GGA-PBE gives monoclinic SnGe6Pb in Pm ((100) plane strained biaxially by -2%) a strain energy of 8.165 meV per atom and an average of the two in-plane principal stresses (tension taken as positive) of -2.234 GPa.
HSE06@PBE predicts that tetragonal Al3InN4 in I4/mmm (under uniaxial strain of +2.4% in the [001] direction, other dimensions fixed) has a theoretical min. direct gap of 4.542 eV.
PBE+D3(BJ) predicts that trigonal In4TeSeS2 in P3m1 ((0001) plane strained biaxially by +1%) (remark: doubtful: the gap is so narrow that the bands may be crossed or inverted) has a theoretical bandgap energy of 0.11 eV.
HSE03 predicts that Li2SiO3 in Cmc21 has a theoretical min. direct gap of 6.963 eV.
r²SCAN predicts that tetragonal RuIn3 in P42/mnm (-3% [001] uniaxial strain) (remark: doubtful) has a CBM effective mass of 0.72 m0.
r²SCAN gives tetragonal Mn3Ag2Cu5 in P4/mmm a mean density of states in a window of roughly ±0.2 eV centred on EF of 0.402 states/eV per atom, a spin polarisation near the Fermi level of -25.19 % and a largest on-site spin moment of 3.684 μ_B.
r²SCAN predicts that Re3MoO12 in P4/mmm (remark: doubtful) has a ΔEf of -1.83 eV/atom.
GGA-PBEsol gives thortveitite-type Cd2As2O7 in C2/m (-1.2% [001] uniaxial strain) a volume of 13.8 Å^3/atom. When unstrained Cd2As2O7 (C2/m) is measured, the volume is 13.55 Å³/atom (293 K, diffraction).